First-principles data

At the WC level, Ti₃PtAu₂ (P4/mmm, No. 123) shows a density of electronic states g(E) within roughly 0.2 eV on either side of the Fermi level of 1.447 states/eV per atom, a spin polarization ratio near the Fermi energy of 7.04 % and a highest spin magnetic moment among all atomic sites of 0.596 Bohr magnetons.

At the PET-OMat-S (machine-learned potential) level, Ti₂Ni₄AlGa (P4/mmm, No. 123) shows a volume per atom of 12.9 Å³ per atom.

At the r²SCAN+D3(BJ) level, 2H-TaTe₂ (P6₃/mmc, No. 194) shows a volume per atom of 27.4 Å³ per atom. In the lab, TaTe2 (C2/m) shows a volume of 26.32 Å³/atom (diffraction).

According to rev-vdW-DF2, 6R-TaSe₂ has a density of electronic states g(E) within roughly 0.2 eV on either side of the Fermi level of 0.626 states/eV per atom.

According to GGA-PBEsol, K2NaZnF6 (I4/m) (remark: without LO-TO splitting) has an ω_max(Γ) of 463 cm-1.

At the GGA-PBEsol level, Ga₅P₃As₂ (C2, No. 5) (-1% biaxial strain in the (010) plane) (remark: doubtful) shows a CBM effective mass of 0.30 m0.

At the r²SCAN+rVV10 level, La₃TaSe₇ (Cmcm, No. 63) (remark: doubtful: it includes the strain energy of another functional's geometry) shows a formation enthalpy of -1.81 eV atom⁻¹.

According to rMGGAC, MgAg₂Zn (P4/mmm, No. 123) (on the lattice of MgAg2Sn) has a density of electronic states g(E) within roughly 0.2 eV on either side of the Fermi level of 0.305 states/eV per atom.

At the HSE06+D3 level, C₁₃H₁₀N₄O₅ (C2, No. 5) (+1.5% biaxial strain in the (010) plane) shows a unit-cell parameter a of 21.10 Å, a unit-cell parameter b of 4.633 Å, a length of lattice vector c of 6.823 Å, a density of 1.564 g/cm3, an average distance from each atom to its closest neighbor of 1.148 Å and a shortest C–X distance (X in the first shell) of 1.079 Å. When C13H10N4O5 (C2) is measured, a = 20.95, b = 4.712, c = 6.715 Å (single crystal, single-crystal X-ray diffraction, on the paper's own axes).

At the r²SCAN level, Sn₂Pb₃S₂Se₃ (R3m, No. 160) shows a density of 7.013 g/cm3, an average distance from each atom to its closest neighbor of 2.986 Å, a unit-cell parameter a of 4.266 Å, a length of lattice vector c of 52.29 Å and an avg. NN distance at the Pb site (6 neighbors) of 3.035 Å.

According to GGA-PBEsol, Co₂PtNi (Pmmm, No. 47) has a density of 13.16 g/cm3, an average distance from each atom to its closest neighbor of 2.430 Å, a unit-cell parameter a of 2.580 Å, a unit-cell parameter b of 3.582 Å, a length of lattice vector c of 5.077 Å and an avg. NN distance at the Ni site (12 neighbors) of 2.519 Å.

At the rev-vdW-DF2 level, 1T-Sc2CCl2 (P-3m1) shows a volume per atom of 17.9 Å³ per atom.